Q: What does LDA give for monoclinic barium aluminum zirconium oxide BaAl2ZrO6 (P2_1/m)?
A: The m_e* is 0.68 m_0.

In the lab, unstrained HfNCl (R-3m) shows a smallest direct gap of 4.0 eV (powder, optical spectroscopy).
Task: estimate the PBEsol0 result for SmSI-type HfNCl (+2.4% biaxial strain in (0001), no Poisson relaxation).
Answer: theoretical minimum direct energy gap 4.173 eV

Experimentally, ZnS (P63mc) has a shear modulus of 33.3 GPa (single crystal), a Young's modulus of 87.3 GPa (single crystal), a C11 of 124 GPa (single crystal, ultrasonic), a C12 of 59 GPa (single crystal, ultrasonic) and a C13 of 50.9 GPa.
Task: estimate the PBE+D3 result for wurtzite ZnS (P6_3mc).
Answer: G_Hill 34.33 GPa, Young's modulus E in the Hill approximation 90.00 GPa, elastic modulus C11 127.9 GPa, elastic modulus C12 60.77 GPa and elastic modulus C13 46.09 GPa

Q: What does MACE-MPA-0 (machine-learned potential) give for monoclinic intermetallic Fe3Co2Ni2 (Cm) (+1.5% biaxial strain parallel to (010))?
A: The mean atomic volume is 12 Å^3/atom.

Q: What does PBEsol give for monoclinic Cd5MgSe5Te (Cm)?
A: The mean atomic volume is 29 Å^3/atom.

Q: What does LDA give for cubic manganese aluminum carbide Mn3AlC (Pm-3m) (non-spin-polarized)?
A: The DOS within ~0.4 eV of E_F is 1.564 states/eV per atom.

In the lab, Al0.75Ga0.25N (alloy, wurtzite, P63mc) shows a band gap of 5.25 eV (film, 300 K, deep-UV photoluminescence).
Task: estimate the PBE result for rhombohedral gallium aluminum nitride GaAl3N4 (R-3m) (+1.5% biaxial strain in (11-20), no Poisson relaxation).
Answer: theoretical minimum direct energy gap 3.264 eV

Task: estimate the PBE result for HfTi3O8 (P2) (+1.5% biaxial strain in the (001) plane).
Answer: cell length a 4.742 angstrom, unit cell dimension b 5.714 angstrom, lattice constant c 4.946 angstrom, crystal density 5.577 g/cc, average nearest-neighbour interatomic distance 1.908 angstrom and minimum first-shell distance around O 1.868 angstrom

Q: What does r2SCAN give for trigonal Zn8S5Se3 (P3m1) (uniaxial strain ε = -2% along [1-100])?
A: The m_e* is 0.17 m_0.

In experiments on unstrained Ba2ZrTiO6 (alloy, Pm-3m), the band gap is 3.3 eV (diffuse reflectance).
Task: estimate the HSE06 result for tetragonal barium zirconium titanium oxide Ba2ZrTiO6 (P4/mmm) (uniaxial strain ε = -1% along [001]).
Answer: theoretical band gap 3.7 eV

Task: estimate the r2SCAN result for rhombohedral lithium tantalum niobium oxide Li2TaNbO6 (R3) (at 1.5 GPa).
Answer: hole effective mass (harmonic mean over directions) 2.093 m_0

Q: What does PBE give for BaSn5 (P6/mmm)?
A: The lowest optical phonon frequency at Γ (imaginary shown as negative) is 17.73 cm⁻¹.

Q: What does EAM (force field) give for orthorhombic intermetallic TiAl2 (Cmmm) (-1.2% biaxial strain parallel to (001))?
A: The lowest optical phonon frequency at Γ (imaginary shown as negative) is 208.8 cm⁻¹.

Q: What does PBE+D3(BJ) give for monoclinic copper gallium chloride CuGaCl4 (C2/m)?
A: The m_e* is 0.63 m_0.

Task: estimate the PBE result for trigonal silver copper chloride AgCuCl2 (P3m1) (+1.2% biaxial strain parallel to (0001)).
Answer: theoretical band gap 0.3 eV

Q: What does PBEsol give for hexagonal cesium tungsten oxide CsW3O9 (P6/mmm) (uniaxial strain ε = -1% along [0001])?
A: The average transverse strain is 0.081 %.